DFT results

Calculations on BaAuH3 (space group R3m) with LDA (VWN) yield a computed min. direct gap of 2.318 eV.
With GW (G₀W₀@r2SCAN), we obtain for MgCdZnS3 (space group R3m, No. 160) a computed min. direct gap of 3.175 eV.
Calculations on AlIn3P4 (space group P-43m, No. 215) (-1% axial strain in the [111] direction) with HSE06 yield a computed min. direct gap of 2.039 eV. In experiments on AlIn3P4 (alloy, P63mc), the band gap is 2.05 eV (nanostructure, 300 K, cathodoluminescence).
With MVS, we obtain for Al2AsSb (space group R3m, No. 160) (+2% axial strain in the [0001] direction) a computed min. direct gap of 1.589 eV.